{"compound": "antifluorite K2O", "method": "DFT-r2SCAN", "volume [Å³ per atom]": 21.6, "lab value": "volume 22.22 Å³/atom (diffraction)"}
{"compound": "HfMoN2", "space_group": "P-6m2", "system": "+2% biaxial strain in the (0001) plane, other dimensions held", "method": "DFT-PBE", "calculated band gap [eV]": 0.00}
{"compound": "ordered Sn0.5Si0.5O2", "space_group": "#5", "system": "biaxially strained by -2% in the (001) plane", "method": "DFT-PBE", "mean electron mass [electron masses]": 0.65}
{"compound": "clausthalite (PbSe)", "method": "PW91", "energy of formation [eV per atom]": -0.57, "lab value": "formation enthalpy -102.9 kJ/mol (298 K)"}
{"compound": "ordered Ta0.75Nb0.25N", "space_group": "#156", "method": "DFT-r2SCAN", "energy of formation [eV per atom]": -0.94}
{"compound": "MgCuSnGeO6", "space_group": "R3", "method": "SevenNet-l3i5 (machine-learned potential)", "volume [Å³ per atom]": 10.9}
{"compound": "Hf8C5", "space_group": "R-3m", "method": "DFT-PBE", "density of states within about 0.4 eV of the Fermi level [states/eV per atom]": 0.399}
{"compound": "GaSb", "system": "with the lattice vectors of InSb", "method": "PBEsol+D3(BJ)", "bulk modulus [GPa]": 20, "lab value": "unstrained GaSb (zincblende, F-43m): bulk modulus 56 GPa"}
{"compound": "Ba2TiPbO6", "space_group": "#123", "method": "WC", "energy of formation [eV per atom]": -2.56}
{"compound": "NiO", "space_group": "#166", "system": "-1.2% [0001] uniaxial strain", "method": "DFT-PBEsol", "volume [Å³ per atom]": 8.7, "lab value": "unstrained NiO (Fm-3m): volume 9.12 Å³/atom (diffraction)"}
{"compound": "Pb2TiSnO6", "space_group": "Fm-3m", "method": "MACE-MPA-0+D3(BJ) (machine-learned potential)", "volume [Å³ per atom]": 13.0}
{"compound": "CsCl-type LiMg", "method": "DFT-PBEsol", "lattice constant a [Å]": 3.415, "density [g/cm³]": 1.302, "mean distance to the nearest neighbour [Å]": 2.958}
{"compound": "ordered In0.5Al0.5P0.5Sb0.5", "space_group": "#25", "system": "strained +4.5% in shear between [010] and [100]", "method": "GW (G0W0 from PBE)", "calculated band gap [eV]": 0.56}
{"compound": "NiAs-type AlAs", "space_group": "P63/mmc", "method": "DFT-PBE", "density of states within about 0.2 eV of the Fermi level [states/eV per atom]": 0.198, "mean Fermi velocity [10⁵ m/s]": 6.725}
{"compound": "ZnCl2", "system": "sheet, +2% biaxial strain in its plane", "method": "revPBE+D3(BJ)", "electron affinity [eV]": 3.29}
{"compound": "Cd3ZnSe4", "space_group": "P21", "system": "+0.5% uniaxial strain along [001]", "method": "DFT-r2SCAN", "calculated band gap [eV]": 1.23}
{"compound": "Mg5Cd3S8", "space_group": "Cmm2", "method": "DFT-PBEsol", "energy of formation [eV per atom]": -1.11}
{"compound": "NaCl-type SrTe", "system": "biaxially strained by +0.8% in the (001) plane", "method": "DFT-r2SCAN", "calculated smallest direct gap [eV]": 2.900, "lab value": "unstrained SrTe (Fm-3m): smallest direct gap 3.6 eV (optical spectroscopy)"}
{"compound": "CuAu-ordered Ga0.5Al0.5N", "system": "strained +4.5% in shear between [110] and [001]", "method": "GW (G0W0 from PBE)", "calculated smallest direct gap [eV]": 3.924}
{"compound": "Ta3Nb2C5", "space_group": "C2/m", "system": "+2.4% biaxial strain in the (010) plane", "method": "PET-OMat-S (machine-learned potential)", "energy relative to the unstrained cell [meV/atom]": 22.02, "mean in-plane stress, positive in tension [GPa]": 12.79}
{"compound": "Ti2CoPtSi2", "space_group": "P21/m", "system": "+1.2% uniaxial strain along [100]", "method": "DFT-PBE", "density of states within about 0.4 eV of the Fermi level [states/eV per atom]": 0.646}
{"compound": "ordered Sc0.5In0.5N", "space_group": "#166", "method": "DFT-r2SCAN", "remark": "doubtful: it includes the strain energy of another functional's geometry", "energy of formation [eV per atom]": -1.05}
{"compound": "Zr2W2C3", "space_group": "#160", "system": "biaxially strained by +0.5% in the (0001) plane", "method": "DFT-PBEsol", "volume [Å³ per atom]": 12.5}
{"compound": "ordered NaMg0.5Cd0.5", "space_group": "#194", "system": "+1.5% [1-100] uniaxial strain", "method": "DFT-PBE", "volume [Å³ per atom]": 28.5}
{"compound": "LiNbF6", "space_group": "#148", "method": "DFT-PBE", "volume [Å³ per atom]": 15.4}
{"compound": "ordered SnS0.75Se0.75Te0.5", "space_group": "#6", "method": "DFT-PBE", "density of states within about 0.4 eV of the Fermi level [states/eV per atom]": 0.205}
{"compound": "MnAlPb", "space_group": "#129", "method": "DFT-PBEsol", "net moment [μB per atom]": 0.73}
{"compound": "geikielite (MgTiO3)", "space_group": "R-3", "method": "PET-MAD-S 1.6 (machine-learned potential)", "lowest optical phonon at the zone centre (negative if imaginary) [cm⁻¹]": 227.8}
{"compound": "CrTeO6", "space_group": "#31", "system": "with the lattice vectors of MoTeO6", "method": "rev-vdW-DF2", "remark": "doubtful", "density of states within about 0.4 eV of the Fermi level [states/eV per atom]": 0.342}
{"compound": "WMoSe6", "space_group": "Amm2", "method": "PET-MAD-S 1.6 (machine-learned potential)", "remark": "doubtful: it relaxed to a cell whose proportions differ from the given one's by over 8%", "lowest optical phonon at the zone centre (negative if imaginary) [cm⁻¹]": -33.55}
{"compound": "BaSr2Zr3O9", "space_group": "#164", "system": "with the lattice vectors of BaSr2Ti3O9", "method": "DFT-PBEsol", "remark": "without LO-TO splitting", "top optical phonon [cm⁻¹]": 1048}
{"compound": "In5GaN6", "space_group": "#156", "system": "+1% [0001] uniaxial strain", "method": "PBE+D3", "calculated band gap [eV]": 0.00}